formula	symmetry	method	remark	volume [Å³ per atom]	lab value
ZrCuRbSe3	Cmcm, No. 63	r²SCAN	-	25.6	-
wurtzite-derived Zn2PN3	-	vdW-DF2	-	11.4	-
orthorhombic SnCd2O4	-	PBE+D3	-	12.9	volume = 12.51 Å³/atom (diffraction)
monoclinic GaTe	C2/m	GGA-PBEsol	-	29.9	volume = 29.94 Å³/atom (diffraction)
cubanite (Fe2CuS3)	-	vdW-DF2	-	19.9	volume = 18.59 Å³/atom (diffraction)
delafossite PdCoO2	-	r2SCAN+U	-	10.3	-
V4Ba2Te3O18	C2/c, No. 15	BLYP	it relaxed far from the starting structure	17.6	volume = 15.09 Å³/atom (293 K, diffraction)
CdBi2S4	C2/m, No. 12	GGA-PBEsol	-	23.9	-
hexagonal MnYO3	P6_3cm, No. 185	vdW-DF3-opt2	-	12.3	volume = 12.49 Å³/atom (diffraction)
defect chalcopyrite In2ZnTe4	-	SCAN	-	34.0	-
AuLa	Pnma, No. 62	B3LYP	-	29.2	-
Al4W	Cm, No. 8	r²SCAN	-	15.9	-
Mn2BaSb2	I4/mmm, No. 139	optB86b-vdW	-	26.2	-
blythite (Mn5Si3O12)	-	PBE+U	-	10.8	volume = 10.40 Å³/atom (diffraction)
HgCs2Cl4	Pnma, No. 62	GGA-PBEsol	-	35.6	volume = 35.38 Å³/atom (diffraction)
Ga3Nd3Ge2O10S3	P-62c, No. 190	r²SCAN	-	15.3	-